Simulation summary

Within r²SCAN, tetragonal barium indium oxide (Ba₂In₂O₅) (space group P4/mmm, tetragonal) is found to have a mean electron effective mass of 0.22 electron masses.
Within PBEsol, rhombohedral Ba1 Br1 Ca1 P1 (space group R3m, rhombohedral) is found to have a shear modulus (Hill average) of 17.95 GPa, a Young's modulus (Hill average) of 45.64 GPa, an elastic constant C11 of 60.85 GPa, an elastic constant C12 of 21.42 GPa and an elastic constant C13 of 21.68 GPa.
CoAl2 (space group Cmcm) was studied in HSE06, where its lowest optical phonon at the zone centre (negative if imaginary) equals 169.6 cm⁻¹.
Within MACE-MPA-0 (machine-learned potential), NbGe2 (space group I4/mmm) is found to have a volume of 17 Å³ per atom.
monoclinic Sb2 Se1 Te2 (space group C2/m, monoclinic) was studied in HSE06+D3(BJ), where its volume equals 29 Å³ per atom. Measurements on Sb2 Se1 Te2 (R-3m) find a volume of 30.32 Å³/atom (302 K, diffraction).
Within r²SCAN, rhombohedral Bi1 Lu2 O6 Sb1 (space group R3, rhombohedral) (+1% biaxial strain in the (0001) plane, other dimensions held) (remark: doubtful; without LO-TO splitting) is found to have a highest zone-center phonon frequency of 693 cm⁻¹.
Within HSE06, In2GaAl3As6 (space group C222) is found to have a calculated smallest direct gap of 1.633 eV.
Within HLE16, orthorhombic Al2 As3 Bi1 Ga2 (space group Fmm2, orthorhombic) is found to have a hole mass (harmonic mean over directions) of 0.105 m_e.
Within PET-MAD-S 1.6 (machine-learned potential), orthorhombic V₃Ru intermetallic (space group Immm, orthorhombic) (remark: without LO-TO splitting) is found to have a highest zone-center phonon frequency of 285 cm⁻¹.
Within LDA, tetragonal Al1 B1 S4 Zn1 (space group I4̄, tetragonal) is found to have an elastic constant C13 of 63.84 GPa, an elastic constant C33 of 103.7 GPa, an elastic constant C44 of 56.35 GPa, a Poisson's ratio (Hill average) of 0.281, a longitudinal speed of sound in a polycrystal of 6.220 km/s and a transverse speed of sound in a polycrystal of 3.431 km/s.
Within PBEsol, CsHg2InSe4 (space group I222) is found to have a bulk modulus of 15 GPa.
monoclinic Hf2 S2 Te4 Zr1 (space group C2/m, monoclinic) was studied in rVV10, where its volume equals 29 Å³ per atom.